Simulation summary

compound; space group; case; method; remark; result; experiment
Sr2ScReO6; Fm-3m; +2.25% biaxial strain in the (001) plane, other dimensions held; r2SCAN meta-GGA; -; DOS near E_F (about ±0.2 eV) 0.292 states/eV per atom; -
InGaS2; R3m; biaxially strained by +1% in the (0001) plane; r²SCAN+D4; -; electron effective mass 0.18 m0; -
zincochromite (ZnCr2O4); -; spin polarisation off; r2SCAN meta-GGA; doubtful: it includes the strain energy of another functional's geometry; energy relative to the FM-initialized state 2183 meV per Cr atom; -
BaPbTi2O6; Pmm2; uniaxially strained by +1% along [001]; DFT (PBEsol); -; "unit-cell edge length a 3.919 Å; b-axis length 7.827 Å; lattice parameter c 4.144 Å; crystal density 7.004 g/cc; mean nearest-neighbor separation 2.034 Å; d_min(Pb–first shell) 2.507 Å"; -
SrCaZr2O6; P4/mmm; -; DFT (PBEsol); -; electron effective mass 0.49 m0; -
AuInSe2; I4/mcm; -; LDA (VWN); doubtful; DOS near E_F (about ±0.2 eV) 0.218 states/eV per atom; -
SnGeSi4; P3m1; uniaxially strained by +1.5% along [1-100]; DFT (PBE); -; wavenumber of the lowest-lying optical phonon at the Brillouin zone centre (negative if imaginary) 59.76 cm⁻¹; -
TiSiO4; C2; biaxially strained by +1% in the (001) plane; DFT (PBE); -; atomic volume 21.3 Å³ per atom; -
RuNi3Si8; P4/mmm; -; SevenNet-l3i5 (machine-learned potential); -; C44 40.30 GPa; -
B2 CoAl; Pm-3m; +2% biaxial (001) strain at constant perpendicular cell length; EAM (force field); without LO-TO splitting; ω_max(Γ) 265 cm⁻¹; -
NaBiH6; R-3; biaxially strained by -0.75% in the (0001) plane; r2SCAN meta-GGA; doubtful; DOS near E_F (about ±0.2 eV) 0.031 states/eV per atom; -
KYSn2O6; P4/mmm; -; MACE-MPA-0 (machine-learned potential); -; "C44 78.46 GPa; Hill-averaged Poisson ratio 0.259; longitudinal wave speed c_L in a polycrystal 6.886 km s⁻¹; polycrystalline transverse sound velocity 3.925 km s⁻¹; Debye temperature Θ_D from the average sound velocity 546.0 K"; -
W3Mo5N8; Cm; uniaxially strained by +1% along [001]; DFT (PBE); -; atomic volume 10.2 Å³ per atom; -
SnPbHf2O6; Amm2; biaxially strained by +2% in the (010) plane; r2SCAN meta-GGA; -; "harmonic mean of the directional hole effective masses 0.663 m0; mean in-plane stress σ_∥ (positive = tensile) 4.684 GPa"; -
Mn2FeNi; P4/mmm; -2.25% uniaxial strain along [110], other dimensions held; DFT (PBE); -; "DOS near E_F (about ±0.2 eV) 0.959 states/eV per atom; spin polarisation in the vicinity of the Fermi level 33.68 %; maximum local spin moment 3.476 μ_B; E_strain 6.462 meV per atom; σ (uniaxial, tension positive) -7.661 GPa"; -
Co2FeCd; Fm-3m; lattice fixed to that of Co2FeAl; DFT (PBE); -; "mean nearest-neighbor separation 2.467 Å; mean bond length between the Cd site and its 8 nearest neighbours 2.467 Å"; -
CrB-type SrSi; -; -; r2SCAN meta-GGA; -; heat of formation -0.55 eV atom⁻¹; formation enthalpy = -103.4 kJ/mol (powder, 298 K, Knudsen effusion mass spectrometry and weight loss)
Zr2TiGeO8; Cm; -; DFT (PBEsol); -; atomic volume 13.0 Å³ per atom; -
TaNb4N5; P-6m2; -; DFT (PBE); doubtful: it includes the strain energy of another functional's geometry; heat of formation -1.36 eV atom⁻¹; -
SrLaInO4; I4mm; -; r2SCAN meta-GGA; -; atomic volume 15.3 Å³ per atom; -
GaAlP2; P3m1; -1.2% biaxial strain in the (11-20) plane; DFT (PBE); -; lattice strain perpendicular to the (11-20) planes 0.745 %; -
Cu2MnPbTe4; I-42m; at 4 GPa; DFT-LDA; -; total magnetic moment per atom 0.43 Bohr magnetons per atom; -
YInAlGaO6; R3; -; HSE06@PBE; -; theoretical direct band gap 4.562 eV; -
MgSc2V2Cd; Cmmm; biaxially strained by +2.4% in the (001) plane; DFT (PBE); -; theoretical bandgap 0.00 eV; -
FeLa2BiO6; R-3; -; MACE-MPA-0 (machine-learned potential); -; "C44 23.82 GPa; Hill-averaged Poisson ratio 0.339; longitudinal wave speed c_L in a polycrystal 4.406 km s⁻¹; polycrystalline transverse sound velocity 2.177 km s⁻¹; Debye temperature Θ_D from the average sound velocity 296.0 K"; -
GeZrCSn; Pmm2; -; DFT (PBEsol); -; atomic volume 20.5 Å³ per atom; -
CdSiN2; P-6m2; -; r2SCAN meta-GGA; -; heat of formation 0.67 eV atom⁻¹; -
GeSn3O8; P-4m2; -; PW91; -; electron effective mass 0.22 m0; -
HfNb3WC5; R3m; -; DFT (PBE); -; DOS near E_F (about ±0.2 eV) 0.307 states/eV per atom; -
Ca3Mn2O7; Cmcm; -; DFT (PBEsol); -; "harmonic mean of the directional hole effective masses 2.219 m0; maximum local spin moment 2.617 μ_B"; -
NiAl3; R-3m; biaxially strained by -0.75% in the (0001) plane; DFT (PBEsol); -; "DOS near E_F (about ±0.2 eV) 0.311 states/eV per atom; mean magnitude of the group velocity on the Fermi surface 7.190 10⁵ m/s; E_strain 0.941 meV per atom; mean in-plane stress σ_∥ (positive = tensile) -1.432 GPa"; -
Ti5CN4; R-3m; biaxially strained by -3% in the (11-20) plane; DFT (PBEsol); -; theoretical bandgap 0.00 eV; -